DFT results

Within vdW-DF-cx, Si2Te in Cmcm is found to have an atomic volume of 25 Å³/atom.
tetragonal Sc2InSe in P4/nmm was studied in r2SCAN+rVV10, where its atomic volume equals 22 Å³/atom.
Within r2SCAN, cubic ScNi4Sn in F-43m is found to have an atomic volume of 13 Å³/atom. Experimentally, it has a volume of 13.67 Å³/atom (diffraction).
Ca5VO6 in C2/m was studied in r2SCAN+rVV10, where its atomic volume equals 13 Å³/atom.
monoclinic AgSn2As3 in Cc was studied in r2SCAN+rVV10, where its atomic volume equals 27 Å³/atom.
orthorhombic vanadium pentoxide (V2O5) in Pnma was studied in r2SCAN+D4, where its atomic volume equals 13 Å³/atom. In the lab, V2O5 (Pmmn) shows a volume of 12.65 Å³/atom (diffraction).
Within r2SCAN+rVV10, tetragonal AgIn3Sb2Te2 in P-4m2 is found to have an atomic volume of 34 Å³/atom.
hcp hafnium was studied in r2SCAN, where its atomic volume equals 22 Å³/atom. Experiment gives it a volume of 22.38 Å³/atom (diffraction).
Within r2SCAN0, HfZr15O32 in P1 is found to have an atomic volume of 11 Å³/atom.
cubic ordered Cd0.75Zn0.25S in P-43m was studied in HSE06, where its atomic volume equals 24 Å³/atom.
orthorhombic Bi3AlS6 in Cmc21 was studied in r2SCAN+rVV10, where its atomic volume equals 24 Å³/atom.
Within r2SCANh, triclinic ordered Mg0.125Cd0.875GaPS in P1 is found to have an atomic volume of 22 Å³/atom.
monoclinic KSmP2S6 in P21 was studied in r2SCAN+rVV10, where its atomic volume equals 24 Å³/atom.
Within r2SCAN, Sr2YTaO6 in I4/m is found to have an atomic volume of 14 Å³/atom. In experiments on Sr2YTaO6 (P21/c), the volume is 14.04 Å³/atom (293 K, diffraction).
Within r2SCAN+rVV10, Ba(BrO3)2·H2O in C2/c is found to have an atomic volume of 14 Å³/atom.
orthorhombic ordered Sn0.9375Si0.0625O2 in Fmmm was studied in B3LYP, where its atomic volume equals 12 Å³/atom.
NaFeF3 in Cmcm was studied in r2SCAN+U, where its atomic volume equals 12 Å³/atom. In the lab, it shows a volume of 11.95 Å³/atom (300 K, diffraction).
Within PBEsol, hexagonal Ni12Pt2Si7 in P-6 is found to have an atomic volume of 11 Å³/atom.
Within r2SCAN, cubic Fe6Zn2C in Fm-3m is found to have an atomic volume of 11 Å³/atom.
PrPdZn in P-62m was studied in r2SCAN, where its atomic volume equals 21 Å³/atom.
Y2Ga7 in P-3m1 was studied in r2SCAN, where its atomic volume equals 19 Å³/atom.
GaNb4S8 in F-43m was studied in r2SCAN, where its atomic volume equals 19 Å³/atom. Experiment gives it a volume of 19.14 Å³/atom (293 K, diffraction).
tetragonal Gd2VO4(AsO4) in I-4m2 was studied in r2SCAN, where its atomic volume equals 14 Å³/atom.
Within r2SCAN, orthorhombic Mn4FeGa in Cmmm is found to have an atomic volume of 13 Å³/atom.